When Cd₄Zn₂SeS₃Te₂ in C2, #5 ((001) plane strained biaxially by -4.5%) is calculated with revPBE0, the calculated direct band gap is 2.230 eV, the elastic strain energy is 21.82 meV per atom and the mean in-plane stress σ_∥ (positive = tensile) is -2.937 GPa. When AlBN₂ in R3m, #160 (uniaxial strain ∥ [0001]: +1.5%, transverse dimensions constant) is calculated with LDA, the calculated direct band gap is 3.737 eV. We ran HSE06 on Rb₂ZrCl₂Br₄ in C2/m, #12 (at the lattice parameters of Rb₂TiCl₂Br₄) and found that its calculated direct band gap is 3.989 eV. When ordered In₀.₇₅Ga₀.₂₅P₀.₇₅As₀.₂₅ in Amm2, #38 is calculated with HSE06, the calculated direct band gap is 1.236 eV. When cadmium diphosphide (CdP₂) in Pna2₁, #33 ((001) plane strained biaxially by +2.4%) is calculated with HSE06, the calculated direct band gap is 2.465 eV, the elastic strain energy is 8.662 meV per atom and the mean in-plane stress σ_∥ (positive = tensile) is 2.417 GPa. Measurements on unstrained CdP2 (P43212) find a band gap of 2.06 eV (single crystal, 300 K). When chalcopyrite AgGaS2 in I-42d (+0.75% uniaxial strain along [001]) is calculated with DD-r²SCANH, the calculated direct band gap is 2.614 eV. Measurements on unstrained AgGaS2 (I-42d) find a band gap of 2.62 eV (298 K). When magnesium silver gallium selenide (Mg₂AgGaSe₄) in I4̄2m, #121 (shear strain of +2.25% between the [100] and [001] directions) is calculated with HSE06, the calculated direct band gap is 2.458 eV. When chalcopyrite silver gallium telluride (-0.75% axial strain in the [110] direction) is calculated with evGW@r²SCAN, the calculated direct band gap is 1.321 eV. When unstrained AgGaTe2 (chalcopyrite, I-42d) is measured, the band gap is 1.32 eV (300 K). When Ga₄CN₂O in I4̄2m, #121 (at the lattice parameters of Al₄CN₂O) is calculated with sX-LDA, the calculated direct band gap is 3.060 eV. We ran rev-vdW-DF2 on phosphorus (P) in Amm2, #38 and found that its calculated direct band gap is 0.903 eV. Experiment gives P (orthorhombic black phosphorus (A17), Cmce) a band gap of 0.35 eV. We ran r2SCAN on Rb2ZrCl2I4 in C2/m (+0.5% biaxial strain in the (001) plane) and found that its calculated direct band gap is 2.322 eV. We ran DD-r²SCANH on CsNaAg2Te2 in P-3m1 and found that its calculated direct band gap is 1.443 eV. When cotunnite (lead chloride) is calculated with HSE06, the calculated direct band gap is 4.990 eV. When it is measured, the band gap is 4.88 eV (orthorhombic, 298 K). We ran PBEsol on strontium magnesium phosphide (SrMg₂P₂) in P3̄m1, #164 (+0.8% axial strain in the [0001] direction) and found that its calculated direct band gap is 2.166 eV. We ran PBE0 on SrPtSO₆ in P312, #149 and found that its calculated direct band gap is 4.803 eV. When BaSrCa2O2Te2 in P3m1 is calculated with HSE06, the calculated direct band gap is 2.656 eV. We ran HSE06 on calcium strontium tungsten oxide (Ca₂SrWO₆) in C2/m, #12 and found that its calculated direct band gap is 4.457 eV, its G_H is 45.67 GPa, its polycrystalline Young's modulus (Hill) is 120.8 GPa, its Poisson's ratio (Hill) is 0.323, its aggregate compressional wave velocity V_P is 5.741 km/s and its transverse wave speed c_T in a polycrystalline solid is 2.936 km/s. When B2 cesium iodide (1 GPa) is calculated with r²SCAN0, the calculated direct band gap is 6.130 eV. In the lab, CsI (Pm-3m) at ambient pressure shows a band gap of 6.4 eV. We ran HSE06 on the V-Fe-Al-Pb compound VFe₄AlPb₂ in R3̄m, #166 and found that its calculated direct band gap is 1.172 eV. We ran r²SCAN+rVV10 on HgGeS in P3m1 (+2.4% biaxial strain in the (0001) plane, other dimensions held) and found that its calculated direct band gap is 1.722 eV. When ordered SnS₀.₃₇₅Se₀.₁₂₅Te₀.₅ in R3̄m, #166 is calculated with r²SCANh (remark: doubtful: the run may have ended in a false, metastable or unconverged electronic or spin state), the calculated direct band gap is 0.270 eV. When ordered Mg₀.₂₅Zn₀.₇₅S₀.₇₅Se₀.₂₅ in P3m1, #156 is calculated with DD-RSH-CAM, the calculated direct band gap is 3.537 eV. When r-boron nitride in R3m, #160 is calculated with TPSSh, the calculated direct band gap is 5.688 eV. In the lab, BN (hexagonal (h-BN), P63/mmc) shows a smallest direct gap of 6.45 eV (film, doped, 300 K, photocurrent excitation spectroscopy). When PbCd₂SSe₂ in P3̄m1, #164 is calculated with optB88-vdW, the calculated direct band gap is 0.944 eV. We ran WC on AgAl2O3Br in Cm (on the lattice of AgAl2O3I) and found that its calculated direct band gap is 0.815 eV. When Rb2PbCd2Se4 in C2/m (+1% uniaxial strain along [010]) is calculated with WC, the calculated direct band gap is 1.826 eV. We ran r²SCAN+D3(BJ) on ordered Mg₀.₂Hg₀.₂Zn₀.₆Se in R3m, #160 (at the lattice parameters of MgHgZn₃S₅) and found that its calculated direct band gap is 1.191 eV. When Cd₄Zn₂SSe₅ in P3m1, #156 is calculated with HSE06, the calculated direct band gap is 1.680 eV. When InGaAl₄N₃P₃ in Cm, #8 (+1.5% axial strain in the [100] direction) is calculated with PBEsol (remark: doubtful: the gap is so narrow that the bands may be crossed or inverted), the calculated direct band gap is 0.213 eV. We ran LDA on CuAg3Si2Se6 in P1 (at 1.5 GPa) and found that its calculated direct band gap is 0.645 eV. When orthorhombic silicon disulfide (-1.5% axial strain in the [100] direction) is calculated with rVV10, the calculated direct band gap is 2.804 eV. When Pb₂Zn₃S₂Te₃ in R3m, #160 is calculated with AM05, the calculated direct band gap is 0.373 eV.